First-principles data

## tetragonal NiIr₄ (space group I4/m)
r²SCAN results
volume: 14 Å3/atom

## orthorhombic NiMn₂O₄ (space group Cmc2₁)
r²SCAN+U results
volume: 10 Å3/atom
measured: NiMn2O4 (Fd-3m): volume 10.77 Å³/atom (diffraction)

## hexagonal ReRuP (space group P6̄2m)
r²SCAN results
volume: 13 Å3/atom

## orthorhombic NbOsB (space group Pmma)
GGA-PBE results
volume: 12 Å3/atom

## orthorhombic KCu₂VS₄ (space group Ama2)
r²SCAN+D3 results
volume: 21 Å3/atom

## FeRhIr (space group Amm2)
r²SCAN results
volume: 13 Å3/atom

## Tl5ScO4 (space group C2/m)
r²SCAN+rVV10 results
volume: 21 Å3/atom

## hexagonal Cs₂GeF₆ (space group P6₃mc)
GGA-PBE results
volume: 21 Å3/atom
measured: Cs2GeF6 (Fm-3m): volume 20.18 Å³/atom (diffraction)